Q: What does r2SCAN give for K3ScH6 in C2/m?
A: The volume is 18.0 Å³ per atom.

Task: estimate the LAK result for As$_2$Ba$_3$S$_8$ in P$\bar{3}$m1.
Answer: volume 27.9 Å³ per atom

Q: What does r2SCAN give for pyrite CoS$_2$?
A: The volume is 14.0 Å³ per atom.
In experiments on CoS2 (Pa-3), the volume is 14.16 Å³/atom (295 K, diffraction).

Q: What does SevenNet-0 (machine-learned potential) give for RuNi5 in Amm2?
A: The volume is 11.4 Å³ per atom.

Q: What does PBEsol give for K2N2Cl in C2/m?
A: The volume is 23.0 Å³ per atom.

Task: estimate the HSE06 result for RbCl3 in P-1.
Answer: volume 43.2 Å³ per atom

Q: What does PBEsol give for barium scandium titanium oxide (Ba$_3$ScTi$_2$O$_9$) in P$\bar{3}$m1?
A: The volume is 13.1 Å³ per atom.

Q: What does PET-OMat-S (machine-learned potential) give for intermetallic VMo$_2$ in I4/mmm?
A: The volume is 14.9 Å³ per atom.

Q: What does PET-OMat-S (machine-learned potential) give for intermetallic CoRu$_8$ in C2/m?
A: The volume is 13.5 Å³ per atom.

Task: estimate the r2SCAN result for barium molybdenum oxide (Ba$_3$MoO$_6$) in C2/m.
Answer: volume 16.9 Å³ per atom

Task: estimate the PBEsol result for HgS in Cm.
Answer: volume 25.5 Å³ per atom
In experiments on HgS (F-43m), the volume is 25.05 Å³/atom (diffraction).

Task: estimate the PBEsol result for molybdenum cobalt nickel silicide (MoCoNi$_2$Si$_5$) in Imm2.
Answer: volume 13.3 Å³ per atom

Task: estimate the HSE06 result for cesium lithium iodide (Cs$_2$Li$_3$I$_5$) in C2/m.
Answer: volume 39.8 Å³ per atom

Task: estimate the PET-OMat-S (machine-learned potential) result for DyAgPb in P63mc.
Answer: volume 25.2 Å³ per atom

Q: What does SevenNet-0 (machine-learned potential) give for Ru4IrNiAl4 in P4mm?
A: The volume is 13.4 Å³ per atom.

Task: estimate the SevenNet-0 (machine-learned potential) result for LuScTaNbO8 in P2.
Answer: volume 12.4 Å³ per atom

Task: estimate the r2SCAN result for intermetallic SrCa$_2$Zn$_9$ in R$\bar{3}$m.
Answer: volume 18.9 Å³ per atom

Task: estimate the r2SCAN+rVV10 result for hafnium zirconium tantalum selenide (HfZrTaSe$_6$) in Cm.
Answer: volume 24.2 Å³ per atom

Task: estimate the SevenNet-l3i5 (machine-learned potential) result for intermetallic MnAuAg in I4mm.
Answer: volume 17.3 Å³ per atom

Q: What does r2SCAN give for intermetallic TiV$_2$Ag$_4$ in I4mm?
A: The volume is 16.7 Å³ per atom.

Task: estimate the MACE-MPA-0 (machine-learned potential) result for intermetallic LaYRuPd in F$\bar{4}$3m.
Answer: volume 22.1 Å³ per atom

Task: estimate the PBEsol result for BCLa$_6$Mg$_4$ in C2/m.
Answer: volume 27.5 Å³ per atom

Task: estimate the PBEsol result for Cu$_2$HgSe$_2$SiTe$_2$ in Aem2.
Answer: volume 24.8 Å³ per atom

Task: estimate the PBEsol result for AlAs$_2$Ga$_3$PSb in P1.
Answer: volume 23.4 Å³ per atom

Task: estimate the PET-OMAD-S (machine-learned potential) result for intermetallic Mg$_2$RuGa in P6$_3$/mmc.
Answer: volume 17.3 Å³ per atom

Task: estimate the EAM (force field) result for intermetallic FeCoPd$_4$Ni$_5$ in Cm.
Answer: volume 12.6 Å³ per atom

Q: What does PET-OMat-S (machine-learned potential) give for titanium tungsten oxide (TiWO$_5$) in Cm?
A: The volume is 13.6 Å³ per atom.

Q: What does PET-OMAD-S (machine-learned potential) give for Al6P2As3Sb in Pmm2?
A: The volume is 22.9 Å³ per atom.

Q: What does PBEsol give for Sc3Pd2Al4 in P-6?
A: The volume is 17.5 Å³ per atom.

Q: What does r2SCAN give for La2SbSe in R-3m?
A: The volume is 31.8 Å³ per atom.

Task: estimate the LDA result for Li9Si2Ge in Immm.
Answer: volume 13.8 Å³ per atom

Q: What does r2SCAN+rVV10 give for intermetallic Mn$_2$IrAl in F$\bar{4}$3m?
A: The volume is 14.1 Å³ per atom.